formula & symmetry & case & functional & remark & largest spin moment on one atom [μB] & lab value \\
\hline
CdCl2-type NiCl2 & R-3m & sheet, 2 layers & DFT-LDA & - & 1.416 & - \\
GeBi₂Te₄ & - & neutral Bi antisite on the Te site (next to 3 Ge) in a sheet, in-plane strain εxx = εyy = +1%, 28 atoms per cell & HSE06 hybrid DFT & - & 0.164 & - \\
Tl₃Gd & Pm3̄m & (111) slab, 5.5 Å slab & DFT (PBE) & - & 6.726 & - \\
VTiBa₂O₆ & P4/mmm & - & DFT (PBE) & doubtful: the smearing may have much effect on the result & 0.866 & - \\
CoF2 & P42/mnm & - & LDA+U & - & 2.764 & ordered moment = 2.57 μB (for Co, at a low temperature) \\
FeLa₃O₆ & R3 & - & RPBE & - & 4.053 & - \\
CsBr & I4/mmm & Se at the Br position, -1.5% biaxial strain in the (001) plane, 1/16 doping & DFT (PBE) & doubtful & 0.350 & - \\
spinel Cr₂CdO₄ & Fd3̄m & - & DFT (PBEsol) & - & 2.849 & - \\
portlandite (CaH₂O₂) & - & N at the O position, substitution level 1/12 & r²SCAN+D3(BJ) & doubtful & 0.613 & - \\
spinel Cr₂ZnS₄ & Fd3̄m & - & r²SCAN+rVV10 & - & 2.767 & - \\
Bi₂MnTe₄ & R3̄m & - & PBE+D3(BJ) & - & 4.170 & ordered moment = 4.04 μB (for Mn, 10 K, neutron powder diffraction) \\
Sn₄Ge₃Si₅ & Cm & neutral Si vacancy (site 1 of 5), simulation box of 36 atoms & DFT-LDA & - & 0.000 & - \\
Rh₂MnO₄ & I4₁/amd & - & r2SCAN meta-GGA & - & 4.377 & - \\
VCl₃ & R3̄ & - & r2SCAN meta-GGA & - & 1.863 & - \\
Mn₃Ca₂O₈ & C2/m & - & DFT (PBEsol) & - & 2.425 & ordered moment = 2 μB (for Mn, 4 K, neutron powder diffraction) \\
EuIn2As2 & P63/mmc & - & r2SCAN meta-GGA & - & 6.836 & - \\
TiHfNi₂O₆ & R3 & Sb at the Ni position (site 2 of 2), substitution level 1/8 & DFT (PBE) & - & 1.513 & - \\
SnSeO₄ & Pnma & In at the Sn position, substitution level 1/4 & DFT (PBEsol) & doubtful & 0.161 & - \\
LiNbO3-type ScFeO3 & R3c & - & DFT (PBEsol) & - & 3.893 & ordered moment = 3.71 μB (for Fe, 5 K, neutron powder diffraction) \\
WNiPb₂O₆ & Fm3̄m & - & HSE06 hybrid DFT & - & 1.744 & - \\
NiO & R-3m & Cr substituting for Ni, 1 in 14 & mBJ & - & 3.190 & - \\
In₂CS & R3m & Ti at the In position (4-fold site), substitution level 1/14 & DFT (PBE) & - & 0.543 & - \\
Si4N4SO & Cm & neutral N vacancy (site 1 of 2), 30-atom cell & DFT (PBE) & - & 0.141 & - \\
Mo4S4Se3Te & P3m1 & neutral Se vacancy (site 1 of 3), 36-atom cell & PBE+D3(BJ) & - & 0.000 & - \\